DFT results

## ZrAu2 in I4/mmm
GGA-PBEsol results
formation energy: -0.64 eV per atom

## cubic Hf3N4 in I-43d, +3% uniaxial strain along [110], other dimensions held
r²SCAN results
lowest optical phonon at the zone centre (negative if imaginary): 81.75 cm⁻¹
mean electronic relative permittivity: 9.942
long-wavelength refractive index (mean over directions): 3.153

## Be4SeTe3 in P-4m2
GFN1-xTB (tight binding) results
elastic constant C44: 75.53 GPa
Poisson's ratio (Hill average): 0.219
longitudinal speed of sound in a polycrystal: 5.720 km/s
transverse speed of sound in a polycrystal: 3.430 km/s
elastic Debye temperature: 413.6 K

## Ga2AlN3 in I-4m2, -1.5% biaxial strain in the (110) plane
GGA-PBEsol results
energy relative to the unstrained cell: 4.559 meV/atom
mean in-plane stress, positive in tension: -4.156 GPa

## AlNiF6 in R-3, on the lattice of CrNiF6
HSE results
calculated band gap: 3.10 eV

## B1 MgO
r²SCAN results
remark: without LO-TO splitting
highest zone-center phonon: 407 cm⁻¹
experiment: highest zone-centre phonon = 396 cm⁻¹ (rocksalt, single crystal, 300 K, infrared spectroscopic ellipsometry)

## Hf2W3 in R-3m
PET-OMAD-S (machine-learned potential) results
remark: without LO-TO splitting
highest zone-center phonon: 182 cm⁻¹

## HfSeH2 in I4mm
PET-OMat-S (machine-learned potential) results
remark: without LO-TO splitting
highest zone-center phonon: 1639 cm⁻¹

## PbGe7 in R3
r2SCAN+SOC results
density of states within about 0.2 eV of the Fermi level: 0.228 states/eV per atom

## GaAlNSb in P-4m2
vdW-DF3-opt1 results
volume: 18.6 Å³ per atom

## Sn2TiS3Se3 in R3
r²SCAN results
calculated smallest direct gap: 0.758 eV

## Rb2CdF2Br2 in I4/mmm
GGA-PBEsol results
bulk modulus: 23 GPa

## NbRhCu4 in F-43m, at 6 GPa
LDA results
calculated band gap: 0.00 eV

## SrHfF6 in Fm-3m, started as R-3
r²SCAN results
formation energy: -4.13 eV per atom

## CaPdAlSi2 in I-4m2
AM05 results
formation energy: -0.67 eV per atom

## Y6InBiC2 in Fm-3m
HSE results
calculated band gap: 0.00 eV

## Ti2TaRe3 in P3m1
GGA-PBEsol results
resistivity times mean free path, ρλ (in the basal plane): 10.47 10⁻¹⁶ Ω m²
resistivity times mean free path, ρλ (along c): 10.65 10⁻¹⁶ Ω m²
Poisson's ratio (Hill average): 0.315
longitudinal speed of sound in a polycrystal: 5.188 km/s
transverse speed of sound in a polycrystal: 2.698 km/s
elastic Debye temperature: 363.3 K

## Na2CaZnF6 in Fm-3m
PET-MAD-S 1.6 (machine-learned potential) results
volume: 14.6 Å³ per atom

## B6P2AsSb3 in P3m1, -2.4% biaxial strain in the (10-10) plane
r2SCAN+rVV10 results
energy relative to the unstrained cell: 19.00 meV/atom
mean in-plane stress, positive in tension: -8.761 GPa

## Y2Sc3N5 in R3m
GGA-PBEsol results
static dielectric constant: 13.4

## Zr3TaC2N2 in R-3m
r²SCAN results
density of states within about 0.2 eV of the Fermi level: 0.295 states/eV per atom

## SrAgO2 in P4/mmm, +0.8% uniaxial strain along [001]
r²SCAN results
mean transverse strain: -0.058 %

## RaSnF6 in R-3
vdW-DF-cx results
calculated band gap: 5.19 eV

## SiO2 in P21/c
r²SCAN results
calculated band gap: 6.31 eV
experiment: SiO2 (quartz, P3121): band gap = 9.0 eV (approximate)